When Sr2MgSi2O7 (P-421m) is measured, the volume is 13.81 Å³/atom (293 K, diffraction). According to PBEsol, melilite-type Sr2MgSi2O7 has a volume of 13.8 Å³ per atom.
According to PBEsol, orthorhombic CoTe2 (Pnnm) has a density of states within about 0.2 eV of the Fermi level of 0.824 states/eV per atom, a spin polarisation near the Fermi level of -6.55 % and a largest spin moment on one atom of 0.313 μB.
At the PBEsol level, the neutral platinum vacancy in HfPtSi2 (Pmn21) (32-atom supercell) shows a density of states within about 0.4 eV of the Fermi level of 0.360 states/eV per atom.
At the rev-vdW-DF2 level, a free-standing 2D crystal of ordered GeTe0.5Se0.5 (Pmc21) (number of layers: 2) (remark: doubtful: the cells may differ in a second way, such as a distortion that only some of them made, so their differences needn't come from the stated change) shows a calculated smallest direct gap of 0.560 eV.
Experiment gives Pd2Si (P-62m) a work function of 5.1 eV (approximate mid-value of reported values). At the PBEsol level, a (10-10) slab of palladosilicide (Pd2Si) (22.2 Å thick layer) shows a work function of 4.70 eV.
At the PBE+D3(BJ) level, arsenic at the selenium position in SbSeI (Pnma) (substitution level 1/8) shows a lattice constant a of 8.653 Å, a lattice constant b of 4.086 Å, a lattice constant c of 10.42 Å, a mean distance from the doped site to its 3 nearest neighbours of 2.740 Å and a change in volume per atom of -0.148 %.
At the BLYP level, a (110) slab of MnFe (P4/mmm) (8.6 Å thick layer) (remark: doubtful) shows a density of states within about 0.2 eV of the Fermi level of 1.847 states/eV per atom.
According to HSE06@PBE, the (100) surface of CdZn2S3 (I-4m2) (3.9 Å film) has an electron affinity of 3.33 eV.
At the PBE level, chlorine at the oxygen position in cuprite-type Ag2O (substitution level 1/8) shows a lattice constant a of 4.925 Å, a mean distance from the doped site to its 4 nearest neighbours of 2.458 Å and a change in volume per atom of 7.298 %.
According to LDA, Ga substituting for Tl in TlPb (R-3m) (12.5% Ga) has a density of states within about 0.4 eV of the Fermi level of 0.461 states/eV per atom.
According to PBE, a (10-10) slab of anti-NiAs-type RhB (11.6 Å thick layer) has a work function of 4.40 eV.
At the LDA level, a free-standing 2D crystal of ReAg2Cl6 (R-3) (layer number N = 1) shows a net magnetic moment of 0.33 μB per atom.